DFT results

At the PET-MAD-S 1.6+D3(BJ) (machine-learned potential) level, rhombohedral ZnSiN2 (#160) ((0001) biaxial strain, ε∥ = +1.6%, ε⊥ = 0) shows a lowest optical phonon at the zone centre (negative if imaginary) of 184.1 cm⁻¹.

At the PBE level, rhombohedral ZnCuO2 (#160) shows a density of states within about 0.4 eV of the Fermi level of 0.662 states/eV per atom and an energy relative to the P-4m2 order of -17.35 meV/atom.

At the PBEsol level, orthorhombic Ru2WTa (#47) shows a volume of 15 Å³/atom.

At the PBEsol level, Ga8P3As5 (P2) shows a volume of 22 Å³/atom.

At the CHGNet 0.3.0 (machine-learned potential) level, orthorhombic Zr2LaKO6 (#51) (under biaxial strain of +0.75% in the (001) plane) shows a volume of 15 Å³/atom.

According to MACE-MPA-0 (machine-learned potential), monoclinic Pt2GeSi (#11) (remark: without LO-TO splitting) has a highest zone-center phonon frequency of 352 cm-1.

According to PET-OMat-S (machine-learned potential), rhombohedral Ag4NaSb2 (#166) (under uniaxial strain of -1.5% in the [1-100] direction) has a volume of 23 Å³/atom.

According to PBEsol, MgTiO3 (C2/m) (+3% biaxial strain in the (001) plane) has a hole mass (harmonic mean over directions) of 2.971 m_e, an energy relative to the unstrained cell of 14.35 meV/atom and a mean in-plane stress, positive in tension of 6.863 GPa.

According to PBE0@PBE, cubic CdKF3 (#221) has a calculated smallest direct gap of 7.847 eV.

At the AM05 level, rhombohedral AlScO3 (#155) (remark: doubtful: it includes the strain energy of another functional's geometry) shows a formation energy of -3.4 eV/atom.

At the PET-OMat-S (machine-learned potential) level, NaMgGa2Ge2 (P3m1) shows a lowest optical phonon at the zone centre (negative if imaginary) of 84.10 cm⁻¹.

According to PBE, B1 ScS has a volume of 18 Å³/atom. As measured, ScS (Fm-3m) has a volume of 17.23 Å³/atom (diffraction).